Computed values

Q: What does PBE give for InAl3O6 (indium aluminum oxide) (R3, #146) (at the lattice parameters of GaAl3O6)?
A: The ⟨dNN⟩ is 1.869 angstrom and the average nearest-neighbor distance at the 6-coordinate In site is 2.156 angstrom.

Task: estimate the HSE03 result for PbZrO3 (lead zirconium oxide) (P4mm, #99).
Answer: calculated band gap 2.98 eV

Task: estimate the BLYP result for TaSi5C6 (Pm, #6).
Answer: DOS within ~0.4 eV of EF 0.212 states/eV per atom

Task: estimate the PBEsol result for RuCoNiGe6 (P3m1).
Answer: formation energy -0.19 eV atom⁻¹

Q: What does PBE give for Mg4As2O9 (P-3) (at 2 GPa)?
A: The unit cell dimension a is 5.058 angstrom, the c-axis length is 13.57 angstrom, the ρ_calc is 4.319 g/cm³, the ⟨dNN⟩ is 1.891 angstrom, the minimum first-shell distance around As is 1.777 angstrom and the maximum first-shell As–neighbour separation r_max is 1.951 angstrom.

Q: What does EAM (force field) give for ZrGa2-type TiAl2 (biaxially strained by +0.75% in the (001) plane)?
A: The average volume per atom is 17.2 A^3/atom.
In experiments on unstrained TiAl2 (Cmmm), the volume is 16.09 Å³/atom (diffraction).

Task: estimate the PBEsol result for CsKHCl (P4mm) (+2.4% uniaxial strain along [001]).
Answer: frequency of the lowest Γ-point optical mode (negative values denote imaginary frequencies) 41.38 cm⁻¹, ε∞ (isotropic average) 2.611, zero-frequency electronic refractive index (directional average) 1.616 and optical birefringence (extraordinary minus ordinary) -0.049

Task: estimate the GLLB-SC result for Zn3S2Se (P3m1).
Answer: CBM effective mass 0.17 m_0

Task: estimate the PBE result for Sn3GeSi2N8 (Pm) (+2% biaxial strain in the (100) plane).
Answer: CBM effective mass 0.21 m_0

Task: estimate the LAK result for InGa3O6 (indium gallium oxide) (Cm, #8).
Answer: CBM effective mass 0.23 m_0

Task: estimate the r²SCAN result for SrO2 (strontium oxide) (I4/mmm, #139).
Answer: CBM effective mass 0.59 m_0

Task: estimate the PBEsol result for NaLaZr2O6 (sodium lanthanum zirconium oxide) (Imm2, #44) (remark: doubtful: it includes the strain energy of another functional's geometry).
Answer: energy relative to the I-42m phase -12.76 meV atom⁻¹

Q: What does AM05 give for Ga2CS (R3m, #160) (remark: without LO-TO splitting)?
A: The highest optical phonon frequency at Γ is 626 cm⁻¹.

Q: What does MACE-MPA-0 (machine-learned potential) give for CsNdO2 (cesium neodymium oxide) (I4_1/amd, #141) (remark: without LO-TO splitting)?
A: The highest optical phonon frequency at Γ is 435 cm⁻¹.

Q: What does PBE+D3(BJ) give for Pt2SSe3 (P3m1, #156)?
A: The unit cell dimension a is 3.725 angstrom, the c-axis length is 9.518 angstrom, the ρ_calc is 9.569 g/cm³ and the ⟨dNN⟩ is 2.491 angstrom.

Q: What does LDA give for cubic perovskite CsCaCl3 (biaxially strained by +1.5% in the (110) plane)?
A: The frequency of the lowest Γ-point optical mode (negative values denote imaginary frequencies) is 43.08 cm⁻¹.

Task: estimate the PET-MAD-S 1.6 (machine-learned potential) result for CdPbAs2 (cadmium lead arsenide) (P-4m2, #115) (P = 4 GPa) (remark: without LO-TO splitting).
Answer: highest optical phonon frequency at Γ 222 cm⁻¹

Task: estimate the LDA result for Zn2AlSi (Fm-3m) (at 12 GPa).
Answer: average volume per atom 13.5 A^3/atom

Q: What does r²SCAN+rVV10 give for ScZnInO4 (R3m) (-0.8% uniaxial strain along [11-20])?
A: The E_strained − E_unstrained is 0.374 meV atom⁻¹ and the uniaxial normal stress (compression negative) is -1.200 GPa.

Q: What does PBEsol give for ScS (scandium sulfide) (Fm-3m, #225) (at the lattice parameters of SmS) (remark: without LO-TO splitting)?
A: The highest optical phonon frequency at Γ is 136 cm⁻¹.

Task: estimate the PBEsol result for AuBiTe2O8 (P2, #3) (P = 12 GPa).
Answer: average volume per atom 12.6 A^3/atom

Task: estimate the LDA result for LiAsF6 (R-3, #148) (-2% uniaxial strain parallel to [11-20]).
Answer: calculated band gap 4.74 eV

Task: estimate the optB88-vdW result for In4SeS3 (P-6m2) (remark: doubtful: it includes the strain energy of another functional's geometry).
Answer: formation energy -0.58 eV atom⁻¹

Q: What does PBEsol+SOC give for Mg4As2Te (P-6m2, #187)?
A: The formation energy is -0.42 eV atom⁻¹.